Task: estimate the MACE-MPA-0 (machine-learned potential) result for HfTiGe2Si2 (F222).
Answer: volume 16.0 Å³ per atom

Task: estimate the PET-OMAD-S (machine-learned potential) result for ordered MoGe0.5Si1.5 (Aem2).
Answer: formation energy -0.50 eV per atom

Q: What does WC give for Na6CTe (P-6m2) (remark: doubtful: it includes the strain energy of another functional's geometry)?
A: The formation energy is 0.20 eV per atom.

Task: estimate the PET-OMat-S (machine-learned potential) result for Ta6AsP5 (P-62m) (+1% uniaxial strain along [0001]).
Answer: volume 16.2 Å³ per atom

Task: estimate the DFT (PBE) result for a sheet of HfPtSe2Te2 (remark: doubtful).
Answer: ionization potential 4.98 eV

Q: What does PBE+D3(BJ) give for Hf4Se5Te3 (Cm) (Cm order with 46% unlike pairs)?
A: The density of states within about 0.4 eV of the Fermi level is 0.184 states/eV per atom and the energy relative to the Cm order with 33% unlike pairs is 1.366 meV/atom.

Q: What does revPBE give for geikielite (MgTiO3)?
A: The calculated band gap is 3.56 eV.
In the lab, it shows a band gap of 3.7 eV (298 K).

Task: estimate the PET-OMat-S (machine-learned potential) result for ordered AlAs0.4Sb0.6 (R3m).
Answer: bulk modulus 55 GPa

Q: What does DFT (PBEsol) give for Ba2CaAs2 (Cmc21) (+1.2% biaxial strain in the (001) plane)?
A: The lattice constant a is 4.767 Å, the lattice constant b is 18.03 Å, the lattice constant c is 8.142 Å, the density is 4.408 g/cm³, the mean distance to the nearest neighbour is 3.039 Å and the shortest distance from Ca to its first shell of neighbours is 2.878 Å.

Q: What does PET-OMat-S (machine-learned potential) give for YCrO4 (I41/a) (-2% biaxial strain in the (001) plane)?
A: The energy relative to the unstrained cell is 8.134 meV/atom and the mean in-plane stress, positive in tension is -5.566 GPa.

Task: estimate the SevenNet-l3i5 (machine-learned potential) result for intermetallic Ta4Co6RhCu (Cm) (at 4.5 GPa).
Answer: volume 13.0 Å³ per atom

Q: What does DFT-LDA give for tiemannite (HgSe)?
A: The volume is 28.0 Å³ per atom.
In experiments on HgSe (F-43m), the volume is 28.07 Å³/atom (diffraction).

Q: What does HSEsol give for Zn2SSe (Cm)?
A: The calculated smallest direct gap is 2.553 eV.

Q: What does DFT (PBEsol) give for lithium magnesium manganese oxide (LiMg6MnO8) (P4/mmm) (+2% biaxial strain in the (100) plane, other dimensions held)?
A: The net magnetic moment is 0.25 μB per atom.

Task: estimate the PET-OMat-S (machine-learned potential) result for Ga6AlAs6Sb (Cm).
Answer: elastic Debye temperature 309.7 K

Q: What does SevenNet-l3i5 (machine-learned potential) give for indium gallium aluminum oxide (In2GaAlO6) (R3)?
A: The lowest optical phonon at the zone centre (negative if imaginary) is 136.6 cm⁻¹.

Task: estimate the DFT (PBEsol) result for CdAl2Se2Te2 (C2) (C2 order with 67% unlike pairs).
Answer: volume 28.6 Å³ per atom

Task: estimate the HSE06 hybrid DFT result for MnZnOTe (P3m1) (+2% biaxial strain in the (0001) plane).
Answer: net magnetic moment 1.25 μB per atom

Task: estimate the DFT (PBE) result for HfZrN (Cmmm).
Answer: calculated band gap 0.00 eV

Task: estimate the DFT (PBEsol) result for a sheet of PbZrBr6 (-1.5% biaxial strain in its plane).
Answer: energy relative to the unstrained cell 1.375 meV/atom and mean in-plane stress, positive in tension -0.261 N/m

Task: estimate the DFT (PBE) result for zirconium aluminum carbide (Zr3AlC2) (P63/mmc) (on the lattice of Ti3AlC2).
Answer: density of states within about 0.4 eV of the Fermi level 0.412 states/eV per atom

Task: estimate the CHGNet 0.3.0 (machine-learned potential) result for SrCo2P2 (I4/mmm) (+0.8% uniaxial strain along [001]).
Answer: energy relative to the unstrained cell 0.154 meV/atom and uniaxial stress, positive in tension 0.336 GPa

Task: estimate the DFT (PBEsol) result for Be4TeO7 (F-43m) (at 3 GPa).
Answer: lowest optical phonon at the zone centre (negative if imaginary) 154.9 cm⁻¹, mean electronic relative permittivity 3.360, long-wavelength refractive index (mean over directions) 1.833 and birefringence (extraordinary less ordinary index) 0.000

Task: estimate the optB88-vdW result for molybdenum tin sulfide (MoSnS4) (P-6m2).
Answer: volume 20.6 Å³ per atom

Task: estimate the DFT (PBE) result for ordered Mg0.4Zn0.6O (I-4m2).
Answer: calculated smallest direct gap 1.528 eV
In the lab, Mg0.4Zn0.6O (alloy, wurtzite, P63mc) shows an optical gap of 4.35 eV (film, 298 K, approximate, excitonic absorption edge, barrier layers, optical transmittance).

Q: What does rigid-ion Morse (force field) give for barium strontium titanium oxide (BaSrTi2O6) (P4mm) (+2.4% uniaxial strain along [100]) (remark: doubtful)?
A: The energy relative to the unstrained cell is 3.028 meV/atom and the uniaxial stress, positive in tension is 3.172 GPa.

Task: estimate the optB86b-vdW result for ReBC (P63mc) (remark: doubtful: it includes the strain energy of another functional's geometry).
Answer: formation energy 0.20 eV per atom

Q: What does GFN1-xTB (tight binding) give for B2NAs (P-6m2) (remark: doubtful: it relaxed to a cell whose proportions differ from the given one's by over 8%)?
A: The volume is 12.3 Å³ per atom.

Q: What does DFT (PBEsol) give for HfWTiN3 (Imm2)?
A: The density is 12.22 g/cm³, the mean distance to the nearest neighbour is 2.133 Å, the lattice constant a is 3.045 Å, the lattice constant b is 4.333 Å, the lattice constant c is 9.312 Å and the mean distance from the W site to its 6 nearest neighbours is 2.191 Å.

Q: What does PET-OMat-S (machine-learned potential) give for zirconium molybdenum chromium nitride (Zr2Mo5CrN8) (P2/m) (+1.2% biaxial strain in the (001) plane)?
A: The volume is 10.6 Å³ per atom.

Task: estimate the HSE06@PBE result for zinc lead oxide (ZnPbO2) (P4mm) (-3% uniaxial strain along [100]).
Answer: calculated band gap 2.63 eV

Q: What does PBE+D3(BJ) give for SnPtS4 (P3m1) (+1.6% biaxial strain in the (0001) plane)?
A: The mean electron effective mass is 0.55 electron masses.